Crystal & Symmetry & Case & observed & Theory & Remark & Calculated E$_{g}$ [eV] \\
\hline
SrZn$_{2}$F$_{6}$ & C2/m & ε$_{biax}$ = -2.4% in the (001) plane & - & HSE06 hybrid DFT & - & 7.0 \\
MnSnS$_{4}$ & P2/m & +4.5% [010]/[001] shear strain & - & rev-vdW-DF2+SOC & - & 0.0 \\
RbBa$_{2}$SbO & P4/mmm & lattice parameters set to KBa$_{2}$SbO values & - & DFT (PBEsol) & - & 0.2 \\
BaSr$_{3}$Pd & I4mm & - & - & HSE06 hybrid DFT & - & 0.0 \\
CaYAgTe$_{3}$ & Cmcm & - & - & HSE12s+SOC & - & 1.1 \\
BeZn$_{4}$Se$_{3}$Te$_{2}$ & Imm2 & - & - & RS-DDH & - & 2.3 \\
ScIr$_{2}$In & Fm-3m & lattice parameters set to ScNi$_{2}$In values & - & TPSS & - & 0.0 \\
GaAl$_{2}$P$_{2}$As & P3m1 & - & - & HSE06 hybrid DFT & - & 2.1 \\
TiTa$_{5}$Pt$_{2}$ & P-4m2 & - & - & HSE06 hybrid DFT & - & 0.0 \\
Pd$_{6}$Ge$_{2}$Si & P-62m & lattice parameters set to Ni$_{6}$Ge$_{2}$Si values & - & HSE06 hybrid DFT & - & 0.0 \\
CSi7 & R3m & - & - & BEEF-vdW & - & 0.0 \\
ZnN$_{6}$ & P2$_{1}$/c & uniaxial strain ∥ [010]: -0.75% & - & r2SCAN+D3(BJ)-ATM & doubtful: the cell isn't fully relaxed & 3.9 \\
SrLuAgSe$_{3}$ & C2/m & - & - & r2SCAN meta-GGA & - & 1.1 \\
GaAlAs$_{2}$ & P2/m & - & - & r2SCAN meta-GGA & - & 0.3 \\
VMo & P4/nmm & 2/2 superlattice & - & HSE06 hybrid DFT & - & 0.0 \\
H$_{2}$CdO$_{2}$ & Cm & ε$_{biax}$ = +1% in the (001) plane & H2CdO2 (P-3m1): band gap 4.45 eV (nanostructure, 40 nm, optical absorption) & BEEF-vdW & - & 1.9 \\
SiGe & Imm2 & - & Si0.5Ge0.5 (alloy, amorphous): optical gap 1.45 eV (film, hydrogenated a-Si,Ge:H, about 50 at.% Ge, glow discharge, Tauc plot) & HSE06 hybrid DFT & - & 1.1 \\
GaAlN$_{2}$ & P3m1 & - & - & r2SCAN meta-GGA & - & 3.4 \\
Ag$_{2}$In$_{2}$SeS$_{3}$ & C2 & ε$_{biax}$ = +1% in the (001) plane & - & HSE06 hybrid DFT & - & 1.4 \\
Pt$_{3}$S$_{2}$Se$_{4}$ & P3m1 & - & - & HSEsol+SOC & - & 0.0 \\
BaSrSnS4 & Ama2 & - & - & WC & - & 2.5 \\
Ag$_{2}$HgSiTe$_{4}$ & Pmn2$_{1}$ & - & - & HSE06 hybrid DFT & - & 0.8 \\
Ba$_{2}$ZnCd$_{3}$O$_{6}$ & C2 & - & - & HISS+SOC & - & 2.6 \\
magnesium metastannate & C2/m & - & MgSnO3 (phase not stated): optical gap 3.38 eV (film, direct allowed, spray-deposited from 1:1 Mg:Sn solution, annealed at 500 C, Tauc plot) & evGW0@r2SCAN & - & 4.6 \\
SrCa$_{3}$Ge$_{4}$ & Cm & uniaxial strain ∥ [100]: -1% & - & OFR2 & - & 0.0 \\
Au$_{3}$BiTe$_{4}$ & C2/m & - & - & DFT (PBEsol) & - & 0.0 \\
Rb$_{2}$PbCd$_{2}$Te$_{4}$ & C2/m & lattice parameters set to Rb$_{2}$PbCd$_{2}$Se$_{4}$ values & - & HSE06 hybrid DFT & - & 1.6 \\
CuAuCdGeTe$_{4}$ & I-4 & lattice parameters set to CuAuCdSiTe$_{4}$ values & - & HSE06 hybrid DFT & - & 0.4 \\
TiV$_{2}$Ir & P4$_{2}$/mmc & - & - & HSE06 hybrid DFT & - & 0.0 \\
Cd$_{6}$S$_{5}$Se & P3m1 & - & - & DFT (PBEsol) & - & 0.7 \\
K$_{2}$Li$_{2}$SSe & P4mm & - & - & DFT (PBEsol) & - & 2.8 \\
KNa$_{2}$P & Pmmn & - & - & HSE06 hybrid DFT & - & 0.9 \\